First-principles data

NbN (I41md, #109) by PBEsol → calculated min. direct gap 0.637 eV
MgCuO2 (Pmn21, #31), (100) surface, 6.6 Å thick layer by PBEsol → electron affinity (EA) 5.24 eV
NaYS2 (R-3m, #166) by rVV10 → calculated energy gap 2.25 eV; vs lab value: NaYS2 (R-3m): band gap = 4.01 eV (doped, band edge in photoluminescence excitation)
WMoS2Te2 (P-6m2, #187), neutral Te on the Mo site (TeMo), simulation box of 24 atoms by PBE+D3(BJ) → average outward movement of the atoms coordinating the defect site 0.284 angstrom, greatest distance moved by any host atom 0.429 angstrom
Au3CuSn4 (C2/m, #12) by PET-OMAD-S (machine-learned potential) → bulk modulus B 85 GPa
Heusler LuAu2In by LAK → density of states within about 0.4 eV of the Fermi energy 0.348 states/eV per atom
LaNdO3 (P3m1), (11-20) surface, 3.8 Å film by LDA → specific surface energy 1.09 J m⁻²
Sb2Se3 (Pnma, #62), two-dimensional crystal, N = 2 layers by PBE+D3(BJ) → cleaving energy 0.56 J m⁻²